Simulation summary

Measurements on KCNS (Pbcm) find a volume of 20.93 Å³/atom (diffraction). SevenNet-0 (machine-learned potential) gives KCNS (Pbcm) a volume of 22.2 Å³/atom.

PET-OMAD-S (machine-learned potential) gives Co3Ni3Ge2Si4 (Pm) (at 4 GPa) a volume of 11.3 Å³/atom.

optPBE-vdW predicts that chromium gallium carbide MAX phase (-3% biaxial strain in the (0001) plane) has a density of states within about 0.2 eV of the Fermi level of 0.789 states/eV per atom, an energy relative to the unstrained cell of 20.11 meV/atom and a mean in-plane stress, positive in tension of -10.23 GPa.

PBEsol gives tetragonal La2SbSe (P4/mmm, #123) a volume of 30.6 Å³/atom.

SOGGA11-X predicts that antiperovskite Sr3SnO has a calculated band gap of 1.45 eV.

rMS-RPBEl predicts that monoclinic HfTi2Zn2Al2 (C2/m, #12) (+2.25% biaxial strain in the (001) plane, other dimensions held) (remark: doubtful: the average over energy may be far from the value at the Fermi level itself, and can even change the other way) has a density of states within about 0.4 eV of the Fermi level of 0.741 states/eV per atom.

HSE06 predicts that tetragonal CoPd2Zn (P4mm, #99) (+0.75% biaxial strain in the (001) plane) has a calculated band gap of 0.00 eV.

In the lab, MnNi2Ga (phase not stated) shows an ordered moment of 2.8 μB (for Mn, 100 K, polarised neutron diffraction). PBEsol+SOC gives tetragonal MnNi2Ga (P4/mmm, #123) a density of states within about 0.2 eV of the Fermi level of 0.503 states/eV per atom, a largest spin moment on one atom of 3.303 μB and a largest orbital moment on one atom, in size of 0.031 μB.

SevenNet-l3i5 (machine-learned potential) predicts that Ba2Cu2Cd2Te5 (P1) (P1 order with 59% unlike pairs) has a shear modulus (Hill average) of 10.76 GPa, a Young's modulus (Hill average) of 28.81 GPa, a highest zone-centre vibration of the computed cell of 153.8 cm⁻¹, an energy relative to the C2/m order of 14.88 meV/atom, a Poisson's ratio (Hill average) of 0.339 and a longitudinal speed of sound in a polycrystal of 2.745 km/s.

PBEsol gives RuCo3Ni4Ge4 (P3m1) a lattice constant a of 4.012 Å, a lattice constant c of 10.03 Å, a density of 9.540 g/cm³ and a mean distance to the nearest neighbour of 2.384 Å.

PBEsol predicts that tetragonal Ba3ZnAs2O (P4/mmm, #123) (at 2 GPa) has a median energy of the optical transitions of 3.326 eV.

SevenNet-l3i5 (machine-learned potential) gives orthorhombic IrPt2Cu3 (Pmmm, #47) a lowest optical phonon at the zone centre (negative if imaginary) of 64.32 cm⁻¹.